DFT results

MACE-MPA-0 (machine-learned potential) gives LaAu2ZnIn (space group P4/nmm) (remark: doubtful: it relaxed to a cell whose proportions differ from the given one's by over 8%) a volume per atom of 23.2 Å3/atom.
PET-OMAD-S+D3(BJ) (machine-learned potential) predicts that P4SeO7 (space group P-1, No. 2) has a volume per atom of 14.6 Å3/atom.
Experimentally, unstrained MnO2 (P42/mnm) has a volume of 9.26 Å³/atom (diffraction). GGA-PBEsol predicts that β-MnO2 (+0.75% equibiaxial strain in (001)) has a volume per atom of 9.1 Å3/atom.
HSE gives intermetallic CaPt4Ag (space group F-43m, No. 216) a volume per atom of 17.8 Å3/atom.
GGA-PBEsol gives CsCrAs2S7 (space group C2, No. 5) (remark: not the ground state) a volume per atom of 26.8 Å3/atom.
Experiment gives unstrained RhSn2 (I4/mcm) a volume of 19.37 Å³/atom (diffraction). r²SCAN gives intermetallic RhSn2 (space group Cmce, No. 64) (+1% equibiaxial strain in (010)) a volume per atom of 20.8 Å3/atom.
As measured, C5H3ClN2O2 (P1) at ambient pressure has a volume of 11.50 Å³/atom (100 K, diffraction). PET-MAD-S 1.6+D3(BJ) (machine-learned potential) predicts that C5H3ClN2O2 (space group P1, No. 1) (pressurized to 4 GPa) has a volume per atom of 9.5 Å3/atom.
HSE predicts that BaSiS3 (space group C2/m) has a volume per atom of 25.7 Å3/atom.